Simulation summary

- SrIrFe (Imma): SevenNet-0 (machine-learned potential) E_f 0.02 eV per atom
- TaW₃ (Immm): LDA (remark: doubtful: it includes the strain energy of another functional's geometry) E_f -0.07 eV per atom
- Pt2Cu4Al9 (P-3m1): LAK (remark: doubtful: it includes the strain energy of another functional's geometry) E_f -0.47 eV per atom
- Zn3PbTe4 (Pm-3m): MACE-MPA-0 (machine-learned potential) E_f -0.16 eV per atom
- Ni₂AuSn (F4̄3m): PBEsol E_f 0.01 eV per atom
- BaCu₄P₂ (R3̄m): PET-OMat-S (machine-learned potential) E_f -0.38 eV per atom
- C8H4N2Se2 (P21/c): LDA (remark: doubtful: it includes the strain energy of another functional's geometry) E_f 0.13 eV per atom
- In₇N₂P₂Sb₃ (R3m): WC (remark: doubtful: it includes the strain energy of another functional's geometry) E_f 0.11 eV per atom
- PdAg₅ (Cmmm): optB88-vdW (remark: doubtful: it includes the strain energy of another functional's geometry) E_f -0.04 eV per atom
- PbCa₂NP (P4/mmm): PBEsol E_f -0.58 eV per atom
- TaW₆Mo (P4/mmm): r2SCAN+rVV10 E_f -0.06 eV per atom
- ZrPd₆Ga (Amm2): PBEsol (remark: doubtful: it relaxed to a cell whose proportions differ from the given one's by over 8%) E_f -0.69 eV per atom
- MgZn₃Te₄ (P4̄3m): BLYP (remark: doubtful: it includes the strain energy of another functional's geometry) E_f -0.64 eV per atom
- Ti₂Co₇ (Fmmm): BEEF-vdW (remark: doubtful: it includes the strain energy of another functional's geometry) E_f -0.16 eV per atom
- Pb₃Cd₃SSe₅ (P3m1): SCAN (remark: doubtful: it includes the strain energy of another functional's geometry) E_f -0.52 eV per atom
- B3N2P (Fmm2): SOGGA (remark: doubtful: it includes the strain energy of another functional's geometry) E_f -0.51 eV per atom
- Cu₃AsSe₄ (P4̄3m): r2SCAN+D3(BJ) (remark: doubtful: it includes the strain energy of another functional's geometry) E_f -0.16 eV per atom [expt.: Cu3AsSe4 (I-42m): formation enthalpy -0.19 eV per atom (at 298 K, by electromotive force measurements)]
- La₂W₂C₃ (C2/m): optPBE-vdW E_f -0.28 eV per atom
- TaV₂Mo₃ (I4/mmm): r2SCAN E_f -0.12 eV per atom
- SrPdSb (P63/mmc): rVV10 (remark: doubtful: it includes the strain energy of another functional's geometry) E_f -0.84 eV per atom
- Hf₂ZrSe₃Te₃ (P3m1): HSE06+D3(BJ) (remark: doubtful: it includes the strain energy of another functional's geometry) E_f -1.25 eV per atom
- ZrRuFeAl (F4̄3m): PBEsol E_f -0.49 eV per atom
- WIr₈ (I4/mmm): PET-OMat-S (machine-learned potential) E_f -0.16 eV per atom
- Nb3Pt2 (I4/mmm): PBEsol E_f -0.43 eV per atom
- rock-salt germanium carbide (Fm3̄m): r2SCAN E_f 1.24 eV per atom
- Ag₂Co₈Ni (C2/m): PET-OMat-S (machine-learned potential) E_f 0.20 eV per atom
- V₂WS₄Te₂ (P3m1): PET-OMat-S (machine-learned potential) (remark: doubtful: it includes the strain energy of another functional's geometry) E_f -0.55 eV per atom
- Sc4Al3N7 (R3m): PET-OMAD-S (machine-learned potential) E_f -1.73 eV per atom
- Y₃TiN (Pm3̄m): SevenNet-l3i5 (machine-learned potential) E_f -0.58 eV per atom
- Ga₄SeS₃ (Cmmm): optPBE-vdW (remark: doubtful: it includes the strain energy of another functional's geometry) E_f -0.46 eV per atom
- epsilon-Ag₃Sn: PBEsol E_f -0.06 eV per atom [expt.: formation enthalpy -18.8 kJ/mol (extrapolated from measurements at 327 to 427 K, at 298 K, by electromotive force measurements)]
- theta-dinickel silicide: WC (remark: doubtful: it includes the strain energy of another functional's geometry) E_f -0.54 eV per atom [expt.: Ni2Si (Pnma): formation enthalpy -33.5 kcal/mol (298 K)]